O6Pb2SnTi (P4mm); LDA+U; theoretical E_g (direct) 2.254 eV
Ag2NaPS4 (I-42m); HSE06@PBE; theoretical E_g (direct) 3.248 eV
GeO6Si2 (C2), (100)-plane biaxial strain: +1.6%, cell clamped out of plane; HSE06@PBE; theoretical E_g (direct) 6.836 eV
ordered AlP0.75As0.25 (Cm), (001) in-plane biaxial strain of +3.6%; PBE0@PBE; theoretical E_g (direct) 2.770 eV
HfZrS4 (P2/m), +2% biaxial strain in the (100) plane, other dimensions held; PBE0@PBE; theoretical E_g (direct) 2.629 eV
rhombohedral S2W; DFT (LDA); theoretical E_g (direct) 1.966 eV [observed: smallest direct gap 2.06 eV (3R, 77 K, A exciton transition energy, exciton binding not added)]
LuO3Sc (I4/mcm), constrained to the BiScO3 lattice; hybrid DFT (HSE06); theoretical E_g (direct) 3.773 eV
Mg2N4SiSn (I-4), uniaxial strain ε = +1.5% along [100]; DFT (PBE); theoretical E_g (direct) 2.331 eV
39R-CSi (R3m), (0001) in-plane biaxial strain of +3%; vdW-DF-cx; theoretical E_g (direct) 2.845 eV [observed: unstrained CSi (cubic, F-43m): smallest direct gap 6.0 eV (300 K)]
ordered Cd0.25Zn0.75O (Amm2), (001) in-plane biaxial strain of +1.5%; DFT (PBE); theoretical E_g (direct) 0.234 eV [observed: Cd0.25Zn0.75O (alloy, P63mc): band gap 2.46 eV (film, near-band-edge luminescence)]
InGaO3 (P63/mmc); DFT (PBEsol); theoretical E_g (direct) 1.808 eV [observed: InGaO3 (β-Ga2O3 type, C2/m): band gap 3.3 eV (approximate)]
Be2C (Fm-3m), (110) in-plane biaxial strain of +0.8%; GW (G0W0 from LDA); theoretical E_g (direct) 5.247 eV